Formula, Symmetry, Case, Theory, Remark, Calculated maximum bandgap in the neighbourhood of the Fermi energy [eV], Calculated energy of the lowest unoccupied state relative to the highest occupied state [eV], Total spin magnetic moment of the cell [μ_B], max. atomic spin moment m_s [μ_B], experiment
copper niobium oxide Cu3Nb2O8, P-1, "barium incorporated on the niobium sublattice, sublattice concentration 1/4", hybrid DFT (HSE06), not the ground state, 2.106, 2.106, 3, 0.753, "Cu3Nb2O8 (P-1): band gap = 2.5 eV (film, 145 nm, 295 K, UV-vis absorption edge)"